Calculations on Si2GeSn (P-4m2) (+2% biaxial strain in the (001) plane) with GGA-PBEsol yield a volume per atom of 24.6 Å3/atom. Calculations on marcasite-type ruthenium diarsenide (Pnnm) (at 4 GPa) with GGA-PBEsol yield a volume per atom of 16.2 Å3/atom. In experiments on RuAs2 (Pnnm) at ambient pressure, the volume is 16.61 Å³/atom (diffraction). With PBE+D3(BJ), we obtain for 2H-zinc sulfide a volume per atom of 19.5 Å3/atom. Experiment gives it a volume of 19.81 Å³/atom (diffraction). With GGA-PBEsol, we obtain for SnGeO4 (I-4m2) (-3% biaxial strain in the (100) plane) a volume per atom of 11.7 Å3/atom. With PET-OMAD-S (machine-learned potential), we obtain for Hf2TiN3 (hafnium titanium nitride) (P-3m1) a volume per atom of 10.7 Å3/atom. With PET-OMAD-S (machine-learned potential), we obtain for cubic Rb3Sb (Fm-3m) a volume per atom of 41.9 Å3/atom. With GGA-PBEsol, we obtain for GaAl2AsSb2 (Cm) a volume per atom of 26.9 Å3/atom. With LAK, we obtain for GaBAs2 (P-4m2) a volume per atom of 18.7 Å3/atom. With PET-OMAD-S (machine-learned potential), we obtain for TiMo intermetallic (Cmmm) a volume per atom of 15.4 Å3/atom. With GGA-PBEsol, we obtain for antifluorite lithium selenide a volume per atom of 17.5 Å3/atom. When it is measured, the volume is 18.05 Å³/atom (diffraction). Calculations on ScGaN2 (P-4m2) with GGA-PBEsol yield a volume per atom of 12.8 Å3/atom. Calculations on gamma-magnesium silver antimonide (at 6 GPa) with DFT-LDA yield a volume per atom of 20.4 Å3/atom. As measured, MgAgSb (I-4c2) at ambient pressure has a volume of 22.27 Å³/atom (diffraction). With GGA-PBEsol, we obtain for antifluorite rubidium sulfide (+0.8% biaxial strain in the (001) plane) a volume per atom of 37.6 Å3/atom. Experimentally, unstrained Rb2S (Fm-3m) has a volume of 37.31 Å³/atom (diffraction). With PET-OMAD-S (machine-learned potential), we obtain for hcp magnesium (P63/mmc) (at 6 GPa) a volume per atom of 19.7 Å3/atom. In experiments on Mg (P63/mmc) at ambient pressure, the volume is 23.79 Å³/atom (diffraction). With GGA-PBEsol, we obtain for antifluorite lithium telluride (Fm-3m) a volume per atom of 22.3 Å3/atom. Experiment gives it a volume of 22.93 Å³/atom (diffraction). Calculations on Li2HI (P4/mmm) with GGA-PBEsol yield a volume per atom of 20.0 Å3/atom.